First-principles data

In the lab, GaPO4 (P3121) shows a band gap of 7.1 eV. Within HSE06, GaPO4 in C2221 is found to have a calculated smallest valence-to-conduction band separation at the same k-point of 6.63 eV.
Within r2SCAN+rVV10, monoclinic NaCaSiO$_3$(OH) in P2$_1$, No. 4 is found to have a calculated smallest valence-to-conduction band separation at the same k-point of 5.22 eV.
monoclinic SrP$_3$ in C2/m, No. 12 was studied in HSE06, where its calculated smallest valence-to-conduction band separation at the same k-point equals 0.96 eV.
Within HSE06, monoclinic As$_2$TeS$_2$ in C2/m, No. 12 is found to have a calculated smallest valence-to-conduction band separation at the same k-point of 1.55 eV.
As measured, GdBiO3 (fluorite-type cubic, Fm-3m) has a band gap of 2.25 eV (powder, UV-Vis diffuse reflectance). Within HSE06, orthorhombic GdBiO$_3$ in Pnma, No. 62 is found to have a calculated smallest valence-to-conduction band separation at the same k-point of 3.87 eV.
Within HSE06, thortveitite-type cadmium pyroarsenate is found to have a calculated smallest valence-to-conduction band separation at the same k-point of 4.18 eV.
Within HSE06, orthorhombic BaLu$_2$Te$_4$ in Pnma, No. 62 is found to have a calculated smallest valence-to-conduction band separation at the same k-point of 1.40 eV.
rhombohedral ScVO$_3$ in R$\bar{3}$, No. 148 was studied in r2SCAN+U, where its calculated smallest valence-to-conduction band separation at the same k-point equals 1.25 eV.
tetragonal CaBeSi$_2$Sb$_4$ in I$\bar{4}$, No. 82 was studied in HSE06, where its calculated smallest valence-to-conduction band separation at the same k-point equals 0.91 eV.
Within HSE06, Lu$_2$MnSe$_4$ spinel is found to have a calculated smallest valence-to-conduction band separation at the same k-point of 2.17 eV.
In the lab, BaMoO4 (I41/a) shows a band gap of 4.43 eV (Urbach fit of absorption edge) and an optical gap of 4.43 eV (at an unstated temperature, by optical absorption, on a single crystal). Within HSE06, scheelite-type barium molybdate is found to have a calculated smallest valence-to-conduction band separation at the same k-point of 5.58 eV and a calculated band gap in the presence of spin-orbit coupling of 5.57 eV.
Within HSE06, tetragonal cobalt niobate in P4$_2$/mnm, No. 136 is found to have a calculated smallest valence-to-conduction band separation at the same k-point of 3.10 eV.